- PtPd (#194): DFT-PBEsol phonon-limited basal-plane resistivity at room temperature 12.47 μΩ-cm, ρph(300 K) along c 22.46 μΩ-cm, λep 0.465, average distance an electron travels between collisions at room temperature 4.112 nm
- ordered CdS0.2Se0.8 (#139): SCAN average volume per atom 22.4 Å3/atom
- CuRhSe2 (#166): DFT-PBEsol average volume per atom 16.6 Å3/atom
- Hf2ZrMoSi2 (#42): DFT-r2SCAN λep 0.468, average distance an electron travels between collisions at room temperature 3.654 nm
- chalcopyrite AgInS2 (I-42d), +1% uniaxial strain along [100]: DFT-HSE06 average volume per atom 24.9 Å3/atom; vs observed: unstrained AgInS2 (I-42d): volume 24.16 Å³/atom (diffraction)
- TiRh2Zn (#47): DFT-r2SCAN heat of formation -0.82 eV per atom
- ZnGeN2 (R3m): DFT (LDA) (remark: doubtful: it includes the strain energy of another functional's geometry) heat of formation -0.43 eV per atom
- pyrite-type RuS2 (#205), at p = 3 GPa: PET-OMAD-S (machine-learned potential) average volume per atom 14.2 Å3/atom; vs observed: RuS2 (Pa-3) at ambient pressure: volume 14.72 Å³/atom (diffraction)
- Ni6In5Sn (#155): DFT-r2SCAN mass density 8.379 g/cm^3, ⟨dNN⟩ 2.559 Å, a-axis lattice constant 6.884 Å, cell length c 15.14 Å, average distance d_avg from Sn to the 6 nearest atoms 2.583 Å, average distance d_avg from In to the 6 nearest atoms 2.626 Å
- Ba2SeH2 (#164), lattice fixed to that of Sr2SeH2: DFT-HSE06 calculated minimum direct band gap 2.813 eV
- tetragonal BaPbO3 (I4/mcm): r2SCAN+rVV10 (remark: doubtful: the gap is so narrow that the bands may be crossed or inverted) calculated Eg 0.13 eV
- Li2GeSe3 (#44), ε_biax = -1% in the (001) plane: TM direction-averaged in-plane stress σip (positive for tension) -0.518 GPa
- CdCN2 (R-3m), +1% biaxial strain in the (0001) plane, other dimensions held: evGW0@r2SCAN calculated minimum direct band gap 4.019 eV
- hcp Cd: optPBE-vdW lowest optical phonon frequency at Γ (imaginary shown as negative) 27.63 cm⁻¹
- Cd3Sn3BiAs2Sb3 (Cm): DFT-PBEsol DOS within ~0.4 eV of EF 0.179 states/eV per atom, shear modulus (VRH average) 14.27 GPa, polycrystalline Young's modulus (Hill) 38.48 GPa, frequency of the highest optical mode at Γ in the computed cell 222.5 cm⁻¹, ΔE_mix vs. R3m CdSnAsSb and R3m CdSnBiSb -3.227 meV per atom, Voigt-Reuss-Hill Poisson ratio ν_VRH 0.349
- KAlO2 (#164): HSE06+BSE binding energy of the first direct exciton 0.710 eV, EX (lowest bright state) 5.800 eV, 589 nm refractive index with excitonic contributions included 1.790; vs observed: KAlO2 (cubic, Fd-3m): refractive index 1.603 (single crystal, at 589 nm)
- Ba3InO (#221): DFT-r2SCAN average volume per atom 33.4 Å3/atom
- Na2AlH5 (#123): r2SCANh calculated Eg 3.03 eV
- CsCl-type CoAl: DFT-PBEsol mass density 6.341 g/cm^3, ⟨dNN⟩ 2.445 Å, a-axis lattice constant 2.823 Å, average of the 14 shortest interatomic distances from the Co site 2.607 Å; vs observed: density 6.04 g/cm³ (given as specific gravity), a = 2.863 Å (B2)
- ordered In0.5Al0.5S0.5Se0.5 (#6): r2SCAN+D3(BJ) a-axis lattice constant 6.606 Å, lattice parameter b 3.794 Å, cell length c 8.497 Å, mass density 4.096 g/cm^3, ⟨dNN⟩ 2.430 Å, lattice parameter β (conventional cell) 105.7 deg
- CoGe2 (#12): DFT-PBEsol DOS within ~0.2 eV of EF 0.471 states/eV per atom, direction-averaged Drude plasma frequency 3.655 eV, direction-averaged ρλ 15.85 10⁻¹⁶ Ω m², energy per atom referenced to the I4/mcm structure 17.97 meV per atom
- HfGeSe4 (#88), +1.2% [100] uniaxial strain: DFT-HSE06 average volume per atom 22.7 Å3/atom
- CrB-type YSi, ε_biax = +1.5% in the (100) plane: DFT-PBEsol (remark: without LO-TO splitting) ω_max(Γ) 330 cm⁻¹
- RbZnAs (#129): DFT-PBEsol calculated Eg 0.00 eV